DFT results

DFT-PBEsol run on cubic CsSnBr3 (Pm-3m) finished: K0 = 23 GPa
DFT-r2SCAN run on simple cubic As finished: cell volume per atom = 19.8 Å³/atom [experimental value: As (R-3m): volume 21.33 Å³/atom (78 K, diffraction)]
GFN1-xTB (tight binding) run on Mo2Se7TeW2 (Pm, monoclinic), +1.5% biaxial strain in the (100) plane, other dimensions held (remark: doubtful: it relaxed to a cell whose proportions differ from the given one's by over 8%) finished: orientationally averaged effective hole mass (harmonic average) = 0.556 m_0, E(ε) − E(0) = 4.689 meV atom⁻¹, average in-plane normal stress (+ tensile, − compressive) = 2.486 GPa
PET-OMat-S (machine-learned potential) run on Ti4Si3Ge (P2/m), +0.5% biaxial strain in the (001) plane finished: cell volume per atom = 15.2 Å³/atom
DFT (LDA) run on Br6K2Se (Fm-3m, cubic), +2% uniaxial strain along [110] (remark: doubtful) finished: effective mass of electrons = 0.26 m_0
DFT-PBE run on MoO2 (I4_1md, tetragonal) finished: cell volume per atom = 11.3 Å³/atom [experimental value: MoO2 (P21/c): volume 10.83 Å³/atom (diffraction)]
DFT-PBEsol run on Pt2CuAl (P4/mmm), +2.4% uniaxial strain along [001] finished: density of states within about 0.2 eV of the Fermi energy = 0.210 states/eV per atom, E(ε) − E(0) = 3.382 meV atom⁻¹, uniaxial tensile stress (negative in compression) = 3.498 GPa
DFT-r2SCAN run on HgY (Pm-3m, cubic) finished: density of states within about 0.2 eV of the Fermi energy = 0.735 states/eV per atom, Fermi velocity averaged over the Fermi surface = 5.008 10⁵ m/s